Simulation summary

TiSiN₂O in #9, V_{O}⁰, 40-atom host supercell by DFT (PBE) => calculated maximum bandgap in the neighbourhood of the Fermi energy 1.659 eV, calculated E_LUMO − E_HOMO 1.659 eV
HfTi₃O₈ in #8, V_{O}⁰ (site 1 of 8), 36-atom host supercell by DFT (PBEsol) (remark: doubtful: the moment doesn't fit the electron count, so bands are partly filled on this k-mesh) => calculated maximum bandgap in the neighbourhood of the Fermi energy 2.710 eV, calculated E_LUMO − E_HOMO 0.000 eV
antimony selenoiodide in #62, Br_{I}, sublattice concentration 1/8 by r2SCAN+D4 => calculated maximum bandgap in the neighbourhood of the Fermi energy 1.545 eV, calculated E_LUMO − E_HOMO 1.545 eV [experiment: undoped SbSeI (Pnma): band gap 1.7 eV (powder, diffuse reflectance)]
LiCuIn2Se4 in I-4 by DFT (PBEsol) => calculated maximum bandgap in the neighbourhood of the Fermi energy 0.460 eV, calculated E_LUMO − E_HOMO 0.460 eV [experiment: LiCuIn2Se4 (alloy, I-42d): band gap 1.5 eV]